First-principles data

DFT (r2SCAN) predicts that cubic perovskite KOsO3 has a D_calc of 7.81 g cm⁻³, a signed distance to the hull of all other phases (positive above) of 43 meV atom⁻¹ and a cohesion energy of 4.93 eV atom⁻¹.
DFT (r2SCAN) gives La3Tl (Pm-3m) (ISPIN = 1) a volume of 32.5 Å3/atom. Experiment gives La3Tl (Pm-3m) a volume of 32.39 Å³/atom (diffraction).
DFT (LDA) predicts that LaPtSn (P6_3/mmc) has a formation enthalpy of -0.99 eV atom⁻¹.
DFT-PBE gives titanium monoxide (P-62m) a D_calc of 5.08 g cm⁻³, a cohesion energy of 6.76 eV atom⁻¹ and a DOS at E_F of 0.12 per eV per atom. In the lab, TiO (phase not stated) shows a density of 4.88 g/cm³ and a cohesive energy of 6.44 eV per atom.
DFT (r2SCAN) gives Mn4NiZnB4 (Pmm2) a net magnetization of 1.04 Bohr magnetons per atom.
DFT (r2SCAN) gives YbMn2Si2 (I4/mmm) a net magnetization of 0.00 Bohr magnetons per atom.
r²SCAN+U predicts that YFe2O6 (P-31m) has a D_calc of 4.82 g cm⁻³ and a signed distance to the hull of all other phases (positive above) of 134 meV atom⁻¹.
r²SCAN+U predicts that MnTi2GeO6 (R3) has a net magnetization of 0.00 Bohr magnetons per atom.
DFT (r2SCAN) gives MgTiCu2 (Fm-3m) a calculated energy gap of 0.00 eV.
DFT (r2SCAN) predicts that FeNiB2 (Pmc2_1) has a formation enthalpy of -0.24 eV atom⁻¹.
DFT-PBE predicts that CsMgVO4 (P6_3) has a D_calc of 3.31 g cm⁻³, a signed distance to the hull of all other phases (positive above) of -38 meV atom⁻¹ and a cohesion energy of 5.38 eV atom⁻¹.
hybrid DFT (HSE06) gives K2Cu2GeS4 (I222) a formation enthalpy of -0.77 eV atom⁻¹.